- ZrTaGe2 (space group #71): r²SCAN electronic density of states near the Fermi level (within about 0.4 eV) 0.422 states/eV per atom
- Sc2InAlN4 (space group Cmmm): PET-OMat-S (machine-learned potential) lowest optical phonon frequency at Γ (imaginary shown as negative) 125.3 cm^-1
- HgMn3Te4 (space group P-3m1), spins alternating (10-10) planes: LDA (remark: doubtful: it includes the strain energy of another functional's geometry) energy relative to the FM-initialized state 26.65 meV per Mn atom
- CdZnAsI (space group #160): PBEsol+D3 V/N 28.0 A^3/atom
- NaCl-type SnAs: GGA-PBE electronic density of states near the Fermi level (within about 0.2 eV) 0.330 states/eV per atom, Fermi-surface average of v_F 14.46 10⁵ m/s, arithmetic mean of the Voigt and Reuss shear moduli 34.15 GPa, E_Hill 86.99 GPa, C11 141.0 GPa, C12 25.49 GPa
- Zn3HgTe4 (space group #38), Ima2 order: PBE+D4 (remark: doubtful: it includes the strain energy of another functional's geometry) energy relative to the P-43m ordering 4.565 meV atom⁻¹
- CO2 phase V: GGA-PBE calculated smallest direct gap 7.935 eV
- TiSnS4 (space group #82): LDA (remark: doubtful) total (electronic + ionic) dielectric constant 13.6
- In4NAs3 (space group #160), -2.4% biaxial strain in the (10-10) plane: LDA V/N 23.5 A^3/atom
- Ba2TiPbO6 (space group #225): SCAN V/N 14.3 A^3/atom
- Ga4PAs3 (space group #8): SevenNet-l3i5 (machine-learned potential) lowest optical phonon frequency at Γ (imaginary shown as negative) 67.33 cm^-1
- bcc Fe (space group Im-3m), +4.5% biaxial strain in the (111) plane: revPBE total magnetic moment per atom 2.23 μB per atom [measured: unstrained Fe (Im-3m): saturation moment per atom 2.22 μB (bulk)]
- Cs4NaLiSb2Cl12 (space group #139), -3% uniaxial strain along [001], other dimensions held: GGA-PBEsol average nearest-neighbor distance 2.787 Å, shortest Cs–neighbor distance in the first coordination shell 3.694 Å, maximum distance from Cs to its first-shell neighbors 3.763 Å
- La5AgPb3 (space group #193), +1.6% biaxial strain in the (10-10) plane: MACE-MPA-0 (machine-learned potential) V/N 33.3 A^3/atom
- Mo4S3Se5 (space group #6), +0.5% uniaxial strain along [100]: PBE+D3(BJ) harmonic average of the effective mass of holes over crystal directions 0.857 m_e, elastic strain energy 0.239 meV atom⁻¹, longitudinal stress in uniaxial tension (+) or compression (−) 0.927 GPa
- K3CO3F (space group #167), +2% biaxial strain in the (10-10) plane, other dimensions held: HSE06@PBE calculated band-gap energy 5.46 eV
- wurtzite AlN, -4.5% biaxial strain in the (11-20) plane: GGA-PBE lowest optical phonon frequency at Γ (imaginary shown as negative) 237.2 cm^-1, ⟨ε_∞⟩ 4.487, isotropically averaged refractive index n(λ → ∞) 2.118 [measured: unstrained AlN (P63mc): electronic permittivity 4.6; unstrained AlN (wurtzite, P63mc): refractive index 2.1 (at 555 nm, 300 K)]
- TaW2ReS8 (space group #187): PBE+D3(BJ) V/N 17.7 A^3/atom
- Ga3SbN4 (space group #215): WC V/N 13.1 A^3/atom
- SrPbTi2O6 (space group #123): HSE calculated smallest direct gap 3.399 eV
- FeSe (space group #129): rev-vdW-DF2 (remark: doubtful) cell parameter a 3.642 Å, lattice constant c 5.470 Å, crystal density 6.170 g/cm³, average nearest-neighbor distance 2.300 Å [measured: a = 3.773, c = 5.529 Å (alpha, PbO (B10) type, X-ray diffraction), density 6.7 g/cm³ (300 K)]
- RbSbRu2O6 (space group #123): r²SCAN electronic density of states near the Fermi level (within about 0.2 eV) 0.410 states/eV per atom
- Ni2MnIn (space group #131): GGA-PBE total magnetic moment per atom 1.12 μB per atom [measured: Ni2MnIn (L21, Fm-3m): saturation moment per atom 1.11 μB (spontaneous magnetisation at 4.2 or 5 K)]
- ScNiSi (space group #62): GGA-PBE total magnetic moment per atom 0.00 μB per atom
- ScTaCd2As2 (space group #22): PBE+SOC electronic density of states near the Fermi level (within about 0.2 eV) 0.770 states/eV per atom
- MnZn3 (space group Pm-3m): GGA-PBEsol (remark: not the ground state) V/N 13.0 A^3/atom [measured: volume 14.38 Å³/atom (diffraction)]
- hexagonal LaCl3 (space group P63/m), at 6 GPa: GGA-PBEsol calculated smallest direct gap 3.987 eV [measured: LaCl3 (P63/m) at ambient pressure: optical gap 6.53 eV (10 K, luminescence excitation spectrum)]
- HfPbGeSiO8 (space group #3): GGA-PBE formation energy -2.02 eV/atom
- NbWS2Te2, sheet: GGA-PBEsol (remark: doubtful) E_vac − E_F 5.60 eV
- ferroelectric orthorhombic HfO2, +2% uniaxial strain along [100], other dimensions held: GGA-PBE harmonic average of the effective mass of holes over crystal directions 2.041 m_e, longitudinal stress in uniaxial tension (+) or compression (−) 5.548 GPa
- WMoO6 (space group P4cc), -2.4% biaxial strain in the (001) plane: GGA-PBEsol cell parameter a 5.075 Å, lattice constant c 8.068 Å, crystal density 6.006 g/cm³, average nearest-neighbor distance 1.804 Å, shortest W–neighbor distance in the first coordination shell 1.744 Å, maximum distance from W to its first-shell neighbors 1.887 Å
- AuGa3 (space group #223): PET-OMat-S (machine-learned potential) C11 57.56 GPa, C12 53.00 GPa, C44 -18.92 GPa